[r2SCAN+rVV10] Sn4Si3GeO16 (Immm): directionally averaged hole effective mass (harmonic mean) = 1.358 m0, mixing enthalpy with respect to Cmmm SnGeO₄ and Cmmm SnSiO₄ = 2.788 meV per atom
[PBE+D3(BJ)] 6R-tantalum(IV) selenide, free-standing 2D crystal, N = 3 layers (remark: doubtful): work function = 4.7 eV; vs observed: TaSe2 (P63/mmc): work function 5.5 eV (film, 4 layers, in-situ ultraviolet photoemission)
[PET-OMat-S (machine-learned potential)] Pt₂Rh (P3̄m1, trigonal): ΔHf = 0.0 eV atom⁻¹
[DFT (PBEsol)] epsilon-molybdic oxide, free-standing 2D crystal, N = 2 layers: calculated lowest direct band-gap energy E_dir = 2.305 eV; vs observed: MoO3 (orthorhombic alpha-MoO3, Pnma): smallest direct gap 3.2 eV (nanostructure, diffuse reflectance spectroscopy)